First-principles data

Formula  Space group  System  Method  Remark  Result  observed
cubic diamond (C)  -  on the r2SCAN structure  HSE06  -  calculated band-gap energy 5.29 eV  band gap 5.6 eV (diamond)
MoI2  Cmce  -  SCAN  -  cell parameter a 16.487 angstrom; b 12.771 angstrom; unit-cell edge length c 12.745 angstrom  a = 15.803, b = 12.562, c = 12.562 Å (diffraction, on the paper's own axes)
antimonselite (Sb2Se3)  -  -  revPBE  it relaxed far from the starting structure; the highest polar mode's  transverse optical phonon frequency at the Γ point 228 1/cm  -
MnBaO3  P6_3mc  -  vdW-DF3-opt2  in its own antiferromagnetic order  magnetic moment 0.00 μB per atom  -
Al2ZnO4 spinel  -  -  r²SCANh  the highest of several  Γ-point LO phonon wavenumber 844 1/cm  -
PtTe  R-3m  -  r²SCAN0  -  Θ_D 183 K  -
orthoferrite FeSmO3  -  -  r²SCAN+rVV10  in its own antiferromagnetic order; 4f moments left out  magnetic moment 0.00 μB per atom  saturation moment per atom 0.0082 μB (orthoferrite, in a saturating field, weak ferromagnetic moment of canted antiferromagnet)
forsterite (Mg2SiO4)  -  on the r2SCAN structure  CAM-B3LYP  -  calculated smallest valence-to-conduction band separation at the same k-point 10.03 eV  band gap 8.8 eV (forsterite)
orthorhombic Ni2Si  -  -  optB86b-vdW  -  shear modulus (isotropic average) 62.5 GPa; Young's modulus (isotropic average) 170 GPa; isotropic Poisson's ratio 0.358; C11 226 GPa; C12 156 GPa; C13 149 GPa  Young's modulus 160.88 GPa
Heusler LiPd2Ge  Fm-3m  -  revPBE  -  cell parameter a 6.124 angstrom  a = 6.008 Å (Heusler L21, 300 K, powder XRD)
NdB6  Pm-3m  -  r²SCAN-L  -  cell parameter a 4.128 angstrom  a = 4.126 Å (CaB6 type, single crystal, X-ray diffraction)
YAG (Al5Y3O12)  Ia-3d  -  PBE  -  formation energy -3.26 eV/atom  formation enthalpy -7177 kJ/mol (298 K, calorimetry)
γ-CuI  -  -  r2SCAN  -  C33 55.9 GPa; C44 22.8 GPa; C66 22.8 GPa  C44 18.2 GPa (sphalerite)
NiTiSb  F-43m  on the r2SCAN structure  PBEsol+DMFT at 600 K with a fixed double counting, paramagnetic  -  calculated band-gap energy 0.00 eV  -
BiTlS2  R-3m  -  revPBE  -  volume per atom 28.9 Å3/atom  volume 26.59 Å³/atom (295 K, diffraction)
scheelite GdLiF4  -  -  rVV10  -  formation energy -3.88 eV/atom  -
Ce2O3  P-3m1  -  PBE0  -  spin moment of cerium 0.92 μ_B  -
Cr2NiO4  Fd-3m  -  r2SCAN  -  binding energy per atom relative to free atoms 5.32 eV/atom  -
KB6  Pm-3m  -  HSE06  -  cell parameter a 4.207 angstrom  a = 4.232 Å (CaB6 type, 300 K, X-ray diffraction)
RbCu2VS4  Ama2  -  r2SCAN  -  calculated smallest valence-to-conduction band separation at the same k-point 1.38 eV  band gap 1.45 eV (optical measurement)
chalcopyrite CuAlS2  I-42d  -  revTPSS  -  volume per atom 18.4 Å3/atom  volume 18.38 Å³/atom (diffraction)
C14 Mg2Ca  -  -  PBE  -  formation energy -0.13 eV/atom  formation enthalpy -39.3 kJ/mol, or -0.136 eV/atom
WZnO4  P2/c  -  PBE+D3  -  bulk modulus B 146 GPa  bulk modulus 145 GPa (wolframite, powder, high-pressure x-ray diffraction)
SnHf2C MAX phase  P6_3/mmc  -  SCAN  -  bulk modulus B 154 GPa  bulk modulus 169 GPa (MAX phase)